{"compound": "La6MoO12", "space_group": "R-3", "system": "under biaxial strain of -0.75% in the (10-10) plane", "method": "DFT-PBEsol", "static relative permittivity": 28.6}
{"compound": "Ga4Al2N3P3", "space_group": "C222", "method": "DFT-r2SCAN", "average volume per atom [Å³/atom]": 15.2}
{"compound": "Sr3CaO4", "space_group": "Pm-3m", "system": "uniaxial strain ∥ [001]: -0.5%", "method": "DFT-r2SCAN", "average volume per atom [Å³/atom]": 16.5}
{"compound": "Ni2CuAl3", "space_group": "Cmmm", "system": "at 5 GPa", "method": "DFT-PBEsol", "density of states within about 0.2 eV of the Fermi energy [states/eV per atom]": 0.264}
{"compound": "LaGaSi", "space_group": "C2/m", "method": "DFT-r2SCAN", "density [g/cm^3]": 5.855, "mean nearest-neighbour (NN) spacing [angstrom]": 2.705, "lattice constant a [angstrom]": 11.52, "b-axis length [angstrom]": 4.148, "c-axis length [angstrom]": 7.116, "interaxial angle β in the conventional cell [°]": 127.8}
{"compound": "SnAs4Se7", "space_group": "P-3m1", "system": "lattice parameters set to SnSb4Se7 values", "method": "rVV10", "remark": "without LO-TO splitting", "ω_max(Γ) [cm-1]": 190}
{"compound": "HfPbGe2O8", "space_group": "C2/m", "method": "LAK", "calculated Eg^dir [eV]": 1.819}
{"compound": "BaTe", "space_group": "R3m", "method": "AM05", "average volume per atom [Å³/atom]": 42.7, "observed": "BaTe (Fm-3m): volume = 42.62 Å³/atom (diffraction)"}